First-principles data

Q: What does SevenNet-l3i5 (machine-learned potential) give for FeAl2Si (space group P63/mmc) (remark: without LO-TO splitting)?
A: The top zone-centre optical mode is 375 1/cm.

Q: What does evGW@r2SCAN give for Ba1 O9 Si4 (space group C2)?
A: The theoretical minimum direct band gap is 7.774 eV.

Q: What does DD-RSH-CAM give for Cl2 Li1 O4 Sb3 (space group Amm2)?
A: The theoretical band gap Eg is 3.46 eV.

Task: estimate the r2SCAN+D4 result for CaAl2Cu4 (space group I4/mmm).
Answer: electronic density of states near the Fermi level (within about 0.2 eV) 0.309 states/eV per atom

Task: estimate the GW (G0W0@HSE06) result for BeZn3Se4 (space group Pm).
Answer: theoretical minimum direct band gap 3.469 eV

Task: estimate the HSE06 result for MgHf2Ti (space group P4/mmm) (remark: without LO-TO splitting).
Answer: top zone-centre optical mode 242 1/cm

Q: What does SevenNet-0+D3(BJ) (machine-learned potential) give for ScNbO₄ (scandium niobate) (space group P2₁/c)?
A: The V/N is 12.1 Å3/atom.

Q: What does r²SCAN give for the Nb-Cu compound NbCu₂ (space group Immm)?
A: The V/N is 13.7 Å3/atom.

Q: What does r²SCAN give for S1 Sc3 Se2 (space group Immm) ([001] axis strained uniaxially by +2%)?
A: The electronic density of states near the Fermi level (within about 0.2 eV) is 0.521 states/eV per atom, the energy difference ΔE with respect to the unstrained lattice is 2.397 meV per atom and the uniaxial stress σ (positive in tension) is 2.012 GPa.

As measured, unstrained Cu2 Mg1 S4 Si1 (Pmn21) has a volume of 18.83 Å³/atom (293 K, diffraction).
Q: What does PET-OMat-S (machine-learned potential) give for Cu2 Mg1 S4 Si1 (space group I4̄2m) (biaxial ε∥ = +2.25%, (001) plane)?
A: The V/N is 19.2 Å3/atom.

Q: What does PBEsol give for the Ta-Co-Al compound Ta₂CoAl₃ (space group R3̄m)?
A: The frequency of the lowest Γ-point optical mode (negative values denote imaginary frequencies) is 105.7 1/cm.

Q: What does AM05 give for barium strontium calcium sulfide (BaSr₂CaS₄) (space group P2/m) (remark: doubtful)?
A: The average electron effective mass is 0.42 m_e.

Q: What does r²SCAN give for In2 O6 Si1 Zn1 (space group R3̄)?
A: The V/N is 10.4 Å3/atom.

Q: What does r2SCAN+D3(BJ) give for BaHfSb2O8 (space group C2/m)?
A: The average electron effective mass is 0.48 m_e.

Q: What does vdW-DF2 give for beryllium zinc telluride (BeZnTe₂) (space group Pmn2₁) (remark: without LO-TO splitting)?
A: The top zone-centre optical mode is 428 1/cm.

As measured, Mg3N2 (Ia-3) has a band gap of 2.8 eV.
Task: estimate the HSE12 result for Mg₃N₂ (magnesium nitride) (space group P6₃/mmc).
Answer: theoretical band gap Eg 2.96 eV